- Cu6PNbS8 [P-4m2]: HSE06 hybrid DFT atomic volume 22.7 Å³/atom
- ZnHgSSe [P3m1]: rVV10+U atomic volume 25.1 Å³/atom
- Ru3Ir4Co [Amm2], +3% uniaxial strain along [100]: GGA-PBEsol atomic volume 13.5 Å³/atom
- Ni2Al3 [I4/mmm], ε_[100] = -1.2%, uniaxial: MEAM (force field) atomic volume 12.8 Å³/atom
- Ca2ZnSb2 [C2/m]: GGA-PBEsol atomic volume 26.3 Å³/atom
- UGa3 [Pm-3m]: MACE-MPA-0 (machine-learned potential) atomic volume 19.7 Å³/atom [experiment: volume = 19.16 Å³/atom (diffraction)]
- Be4CdSe5 [P3m1]: GGA-PBEsol atomic volume 18.9 Å³/atom
- CsGeBi [P6_3mc]: SCAN atomic volume 38.7 Å³/atom